Simulation summary

* TaVO5 (Pm): DFT-PBE volume 12.9 Å³/atom; vs measured: TaVO5 (Pnma): volume 16.19 Å³/atom (diffraction)
* HZO (Pmmn), -3% biaxial strain parallel to (001): PET-MAD-S 1.6 (machine-learned potential) volume 10.7 Å³/atom
* gallium aluminum arsenide Ga2AlAs3 (Imm2), +2% biaxial strain parallel to (001): PET-OMAD-S+D3(BJ) (machine-learned potential) volume 22.5 Å³/atom
* scandium gallium aluminum oxide Sc2GaAlO6 (P-6m2), -1.5% biaxial strain parallel to (10-10): MACE-MPA-0 (machine-learned potential) volume 10.8 Å³/atom
* trigonal tellurium (P3_121): PBE+D4+SOC volume 32.1 Å³/atom; vs measured: volume 33.77 Å³/atom (diffraction)
* silver aluminum molybdenum oxide AgAlMo2O8 (P2/c): optB88-vdW volume 11.6 Å³/atom
* lanthanum scandium lutetium oxide La2ScLuO6 (Pm), uniaxially strained by +0.5% along [001]: CHGNet 0.3.0 (machine-learned potential) volume 14.8 Å³/atom
* manganese vanadium ruthenium oxide MnV2RuO6 (R3): DFT-r2SCAN volume 10.1 Å³/atom